{"compound": "Zn4V2O9", "space_group": "No. 4", "experimental value": "volume 12.17 Å³/atom (diffraction)", "method": "HSE", "volume [Å³/atom]": 12}
{"compound": "CaNiAl4(100) surface", "space_group": "No. 63", "system": "non-spin-polarized", "method": "r²SCAN", "work function [eV]": 4.0}
{"compound": "LiLaBi2(103) surface", "space_group": "No. 129", "method": "r²SCAN", "work function [eV]": 3.9}
{"compound": "Ga2Si2O7", "space_group": "No. 2", "method": "r²SCAN", "calculated least direct gap [eV]": 4.81}
{"compound": "Ti3Pd7(10-1) surface", "space_group": "No. 12", "method": "r²SCAN", "work function [eV]": 4.0}
{"compound": "CaNi2Sn", "space_group": "No. 194", "method": "r²SCAN", "density [g/cm³]": 5.82, "energy above competing phases [meV/atom]": 49, "cohesive energy [eV/atom]": 3.97, "states at Fermi level [per eV per atom]": 0.53}
{"compound": "Ge2AsTe6", "space_group": "No. 15", "system": "interstitial Cl", "method": "r2SCAN+rVV10", "change of the cell's net moment with one Cl atom added [μB]": 0.00}
{"compound": "AgCuHgSnTe4(101) surface", "space_group": "No. 82", "method": "the study of adsorption in HSE06+D4 (starting from r2SCAN+rVV10's structures)", "remark": "on one of two sides that nearly tie", "adsorption energy of S by HSE06+D4 [eV]": 0.00, "adsorption energy of O less that of S by HSE06+D4 [eV]": 1.565}
{"compound": "Ta2BeSi", "space_group": "No. 11", "method": "r²SCAN", "net moment [μB/atom]": 0.0}
{"compound": "MgZnSn2As4", "space_group": "No. 82", "system": "substitutional Nb impurity at the Sn site", "method": "r2SCAN+rVV10, against HSE06's band edges", "defect's donor level, below the conduction-band bottom [eV]": 0.50, "defect's deepest level, from the nearer band edge [eV]": 0.48}
{"compound": "YCu2", "space_group": "Imma", "system": "(011) surface", "method": "BEEF-vdW, on RPBE's structures", "adsorption energy of O by BEEF-vdW [eV]": -2.41}
{"compound": "BeGeAsP", "space_group": "Cc", "method": "HSE", "volume [Å³/atom]": 19}